Calculations on V2InC (P63/mmc) (+3% biaxial strain in the (0001) plane, other dimensions held) with DFT-r2SCAN yield a mean nearest-neighbour (NN) spacing of 2.284 Å, a min. In–1NN distance of 2.974 Å and a maximum first-shell In–neighbour separation r_max of 3.099 Å. With DFT-PBEsol, we obtain for Y3Si6N11 (#100) (6 GPa) an average volume per atom of 11.4 Å³ per atom. Calculations on WMoO4 (#187) with PBE+D3(BJ) yield a hole effective mass (harmonic mean over directions) of 0.499 mₑ, a G_H of 59.06 GPa, a Hill Young's modulus E_H of 149.7 GPa, a C11 of 505.5 GPa and a C12 of 173.8 GPa. Calculations on In2PAs (#115) with DFT (LDA) yield an average volume per atom of 26.1 Å³ per atom. Calculations on RuCo2Si6 (#164) (+1.5% [0001] uniaxial strain) with MACE-MPA-0 (machine-learned potential) yield an average volume per atom of 13.7 Å³ per atom. Calculations on Ta2AsP (#44) ((001)-plane biaxial strain: -2.25%) with PET-MAD-S 1.6 (machine-learned potential) yield an elastic strain energy of 18.02 meV per atom and a mean in-plane stress σ_∥ (positive = tensile) of -7.986 GPa. With SevenNet-0 (machine-learned potential), we obtain for Sr2HfTiO6 (Amm2) an E_form of -3.28 eV per atom. Calculations on CaMg2Sb2 (#164) (uniaxial strain ∥ [1-100]: +2.4%, transverse dimensions constant) with DFT-PBE yield a hole effective mass (harmonic mean over directions) of 0.204 mₑ, an elastic strain energy of 3.870 meV per atom and a uniaxial stress σ (positive in tension) of 1.775 GPa. Calculations on TiWAs2 (Imm2) (+1% biaxial strain in the (010) plane, other dimensions held) with PET-OMat-S (machine-learned potential) (remark: without LO-TO splitting) yield a top zone-centre optical mode of 308 cm^-1. With DFT-PBEsol, we obtain for Pd2AuIn (Fm-3m) (at 10 GPa) an average volume per atom of 15.5 Å³ per atom. Calculations on Ge2SbGaTe5 (#156) ((0001)-plane biaxial strain: +1.5%) with rev-vdW-DF2 yield an elastic strain energy of 2.275 meV per atom and a mean in-plane stress σ_∥ (positive = tensile) of 0.947 GPa. With TPSS, we obtain for WSe3 (Pm-3m) (remark: doubtful: it includes the strain energy of another functional's geometry) an E_form of 0.26 eV per atom. Calculations on Al2PAs (#156) with GFN1-xTB (tight binding) yield a C44 of 27.00 GPa, an isotropic Poisson ratio (VRH) of 0.293, a Vickers hardness H_V from an empirical formula of 4.978 GPa, a longitudinal sound velocity v_l (polycrystalline) of 6.029 km s⁻¹, a transverse sound velocity v_t of the polycrystalline aggregate of 3.264 km s⁻¹ and a Debye temperature derived from elastic moduli of 390.3 K. Calculations on Cs2LiInCl4 (#99) (lattice parameters set to Cs2LiAgCl4 values) with DFT-PBEsol yield a m_e* of 0.53 mₑ. Calculations on a sheet of SnZnS2 (on the lattice of SnZnSe2) with DFT-PBEsol (remark: doubtful) yield a VBM depth below vacuum of 6.05 eV. With r2SCAN+rVV10, we obtain for Ga2AlSbAs2 (#6) an E_form of -0.37 eV per atom. With DFT-PBEsol, we obtain for AgCuN (#194) (initial space group P63mc) an electronic density of states near the Fermi level (within about 0.2 eV) of 0.606 states/eV per atom and a ΔE relative to P63/mmc of 0.52 meV per atom. Calculations on Cd3Zn2S3Se2 (#8) (applied [001]–[010] shear of +3.38%) with DFT-PBEsol yield a mean nearest-neighbour (NN) spacing of 2.407 Å, a min. Se–1NN distance of 2.434 Å and a maximum first-shell Se–neighbour separation r_max of 2.628 Å. With MS2, we obtain for MoTiN2 (C2) an electronic density of states near the Fermi level (within about 0.4 eV) of 0.429 states/eV per atom. Calculations on HfNbCSi (#160) with DFT-PBEsol yield an electronic density of states near the Fermi level (within about 0.2 eV) of 0.644 states/eV per atom and a Fermi velocity averaged over the Fermi surface of 3.773 10⁵ m/s. Calculations on In3GaSe3S (P3m1) (-4.5% biaxial strain in the (0001) plane) with PBE+D2 yield a calculated band gap of 1.26 eV. With PET-OMAD-S (machine-learned potential), we obtain for Ge3Si5C4 (#6) ((100)-plane biaxial strain: +1.6%) an elastic strain energy of 4.208 meV per atom and a mean in-plane stress σ_∥ (positive = tensile) of 3.084 GPa. With MACE-MPA-0 (machine-learned potential), we obtain for InS (Fm-3m) an average volume per atom of 22.6 Å³ per atom. Measurements on InS (Pnnm) find a volume of 23.29 Å³/atom (diffraction). Calculations on Ti3NbO8 (#10) ((100)-plane biaxial strain: -3%) with DFT-PBE yield an elastic strain energy of 17.09 meV per atom and a mean in-plane stress σ_∥ (positive = tensile) of -8.600 GPa.